Calculated properties

| crystal | symmetry | case | method | remark | result | experiment |
|---|---|---|---|---|---|---|
| rhombohedral Mg3Ag4In | R-3m | (0001) in-plane biaxial strain of -0.5% | PBEsol | - | cell volume per atom 17.8 A^3/atom | - |
| orthorhombic Co3Ni3Cd2N2 | Pmmm | - | PBEsol | - | calculated electronic band gap 0.00 eV | - |
| trigonal WVS2Te2 | P3m1 | (0001) in-plane biaxial strain of +1.5% | LDA | - | calculated electronic band gap 0.00 eV | - |
| MnPdAgIn | F-43m | - | PBE | - | net spin moment 1.02 μ_B/atom | - |
| tetragonal YSc2InN4 | I4/mmm | under uniaxial strain of -2.4% in the [110] direction | LDA | - | cell volume per atom 12.0 A^3/atom | - |
| K2CdCrF7 | Imma | - | r²SCAN | - | highest spin moment of any atom 2.870 μB | - |
| orthorhombic CaF2 | Pnma | - | PBE | - | a-axis lattice constant 6.007 Å; cell parameter along the b axis 3.648 Å; c-axis lattice parameter 7.081 Å; D_calc 3.342 g/cm3; average nearest-neighbor distance ⟨d_NN⟩ 2.334 Å | a = 6.018, b = 3.614, c = 7.023 Å (single crystal, single-crystal X-ray diffraction, on the paper's own axes); CaF2 (cubic, Fm-3m): density 3.18 g/cm³ (293 K) |
| Cu2InGaTe4 | I-4 | +3% uniaxial strain along [001] | PBEsol | - | avg. transverse strain ε_T -1.069 % | - |
| rhombohedral MoRu11 | R32 | uniaxial [1-100] strain of +1%, laterally clamped | PET-OMAD-S (machine-learned potential) | - | total energy per atom referenced to zero strain 2.275 meV atom⁻¹; tension-positive uniaxial stress 5.347 GPa | - |
| trigonal Ta2Nb4C3 | P-3m1 | - | PBE | - | a-axis lattice constant 3.131 Å; c-axis lattice parameter 14.95 Å; D_calc 10.07 g/cm3; average nearest-neighbor distance ⟨d_NN⟩ 2.196 Å; shortest center-to-vertex distance in the Ta coordination polyhedron 2.194 Å; maximum first-shell bond length around tantalum 2.194 Å | - |
| PbSn4S5 | I4/mmm | -0.75% biaxial strain in the (001) plane | PET-OMAD-S (machine-learned potential) | - | cell volume per atom 23.7 A^3/atom | - |
| Mg3CdZn2Se6 | P3m1 | - | PBEsol | doubtful | mean clamped-ion dielectric constant 6.037; n_avg (long-wavelength limit, mean over directions) 2.457 | - |
| Ga2AlN3 | P-3m1 | at 3 GPa | SevenNet-l3i5 (machine-learned potential) | without LO-TO splitting | maximum zone-center phonon frequency (no LO-TO splitting) 746 1/cm | - |
| Cd2SSe | Cc | - | PBEsol | - | enthalpy of formation -0.58 eV/atom | - |
| AlGa3N4 | Pm | - | PBE | without LO-TO splitting | maximum zone-center phonon frequency (no LO-TO splitting) 680 1/cm | - |
| trigonal In2GaSb3 | P3m1 | (0001) in-plane biaxial strain of +3% | PBEsol | - | lattice strain Δd/d_0 of the (0001) planes -1.746 % | - |
| trigonal ScIn2Al3N6 | P31m | - | HSE06 | - | calculated electronic band gap 3.32 eV | - |
| monoclinic SnGe2 | C2/m | (001) in-plane biaxial strain of +3% | PBE+D3 | - | cell volume per atom 29.0 A^3/atom | - |
| orthorhombic Cs2PbTe3 | Cmcm | - | RPBE | - | D(E) averaged from about 0.4 eV below to about 0.4 eV above E_F 0.282 states/eV per atom | - |
| tetragonal AuSn2 | I4/mmm | (001) in-plane biaxial strain of -3.6% | PBE | - | total energy per atom referenced to zero strain 16.28 meV atom⁻¹; mean in-plane stress (negative in compression) -2.695 GPa | - |
| layered hexagonal AlN | P6_3/mmc | pressurized to 10 GPa | PBEsol+D3(BJ) | - | cell volume per atom 9.2 A^3/atom | AlN (P63mc) at ambient pressure: volume 10.43 Å³/atom (diffraction) |
| BaZnOS | Cmcm | +3.6% biaxial strain in the (100) plane | PBE0@PBE | - | calculated electronic band gap 4.36 eV | unstrained BaZnOS (Cmcm): optical gap 3.9 eV (give or take 0.3, at an unstated temperature, by diffuse-reflectance spectroscopy) |
| orthorhombic PbSi3 | Fmm2 | - | PET-MAD-S 1.6 (machine-learned potential) | - | cell volume per atom 26.0 A^3/atom | - |
| trigonal ordered TiSe0.5Te1.5 | P3m1 | - | rev-vdW-DF2 | without LO-TO splitting | maximum zone-center phonon frequency (no LO-TO splitting) 278 1/cm | - |
| LiAuS | Fddd | - | PET-OMat-S+D3(BJ) (machine-learned potential) | - | cell volume per atom 18.0 A^3/atom | volume 18.69 Å³/atom (153 K, diffraction) |
| monoclinic HfMo2N3 | C2/m | - | PBEsol | - | D(E) averaged from about 0.4 eV below to about 0.4 eV above E_F 0.358 states/eV per atom | - |
| orthorhombic Hg2Cd2SeSTe2 | Pmm2 | (001) in-plane biaxial strain of +1% | LDA | - | maximum first-shell bond length around mercury 2.774 Å; lattice strain Δd/d_0 of the (001) planes -1.490 % | - |
| tetragonal Ba3ZrHf2O9 | P4/mmm | - | r2SCAN+rVV10 | doubtful: it includes the strain energy of another functional's geometry | enthalpy of formation -3.79 eV/atom | - |
| GeBi2Te4 | - | sheet | PBEsol | - | E_vac − E_VBM 5.15 eV | - |
| MgSc2S4 | Fd-3m | - | LAK | - | calculated direct band gap 2.271 eV | band gap 3.0 eV (powder, 300 K, optical) |
| rhombohedral ordered PbS0.5Se0.5 | R-3m | - | HSE06 | - | calculated electronic band gap 0.66 eV | PbS0.5Se0.5 (alloy, Fm-3m): band gap 0.33 eV (300 K) |
| TiTa2Al9 | Fmmm | +1.5% biaxial strain in the (001) plane | EAM (force field) | - | total energy per atom referenced to zero strain 3.453 meV atom⁻¹; mean in-plane stress (negative in compression) 2.092 GPa | - |